{"compound": "CrVO4-type FeVO₄", "method": "PBE", "calculated energy gap [eV]": 0.7, "experiment": "FeVO4 (phase I, P-1): band gap = 2.1 eV"}
{"compound": "Ti-Co-Ga compound Ti₂CoGa₈", "space_group": "P4/mmm", "method": "r2SCAN", "calculated energy gap [eV]": 0.0}
{"compound": "BPO₄", "space_group": "Cc", "method": "PBE0", "calculated energy gap [eV]": 9.9}
{"compound": "Lu2Zr3O9", "space_group": "C2", "method": "r2SCAN", "calculated energy gap [eV]": 4.4}
{"compound": "Na2FeSiSe4", "space_group": "I-4", "method": "HSE06", "calculated energy gap [eV]": 2.9}
{"compound": "PtS₂Br₆", "space_group": "P1̄", "method": "HSE06", "calculated energy gap [eV]": 2.3}
{"compound": "RbNaPbSe2", "space_group": "I-4m2", "method": "HSE06", "calculated energy gap [eV]": 0.9}
{"compound": "Cs₄BiO₃I", "space_group": "P3m1", "method": "r2SCANh", "calculated energy gap [eV]": 4.1}
{"compound": "LiZnAsO₃", "space_group": "P1̄", "method": "HSE06", "calculated energy gap [eV]": 4.6}
{"compound": "cesium platinum telluride Cs₆PtTe₂", "space_group": "Immm", "method": "PBE", "calculated energy gap [eV]": 1.8}
{"compound": "2H-WSeS", "method": "HSE06", "calculated energy gap [eV]": 1.7, "experiment": "WSeS (P3m1): optical gap = 1.84 eV (film, 1 layer, photoluminescence band centre)"}
{"compound": "Hg₂ZrOF₆", "space_group": "Fd3̄m", "method": "HSE06", "calculated energy gap [eV]": 3.2}
{"compound": "ordered Sr₀.₅Ca₀.₅S", "space_group": "P4/mmm", "method": "HSE06", "calculated energy gap [eV]": 3.4}
{"compound": "sodium manganese fluoride NaMn₂F₆", "space_group": "P3̄1c", "method": "PBE", "calculated energy gap [eV]": 0.0}
{"compound": "lanthanum manganese ruthenium oxide La₂MnRuO₆", "space_group": "R3̄", "method": "r2SCAN+U", "calculated energy gap [eV]": 0.4}
{"compound": "IrTeBr", "space_group": "F4̄3m", "method": "optB86b-vdW", "calculated energy gap [eV]": 0.7}
{"compound": "potassium bismuth arsenide K₃BiAs₂", "space_group": "C2", "method": "r2SCAN", "calculated energy gap [eV]": 0.9}
{"compound": "nickel tin antimonide NiSnSb₂", "space_group": "Immm", "method": "HSE06", "calculated energy gap [eV]": 0.0}
{"compound": "MoBr₂Cl₄", "space_group": "P1̄", "method": "HSEsol", "calculated energy gap [eV]": 1.2}
{"compound": "rubidium potassium telluride RbKTe", "space_group": "P6₃/mmc", "method": "r2SCAN", "calculated energy gap [eV]": 2.2}
{"compound": "Cu(IO₃)₂", "space_group": "P2₁", "method": "HSE06", "calculated energy gap [eV]": 3.5}
{"compound": "potassium silver sulfide KAgS", "space_group": "Pnma", "method": "HSEsol", "calculated energy gap [eV]": 3.2}
{"compound": "cesium scandium hafnium oxide CsScHfO₄", "space_group": "I4̄", "method": "HSE06", "calculated energy gap [eV]": 5.4}
{"compound": "mercury zinc tungsten nitride HgZn₂WN₄", "space_group": "Pmn2₁", "method": "HSE06", "calculated energy gap [eV]": 2.3}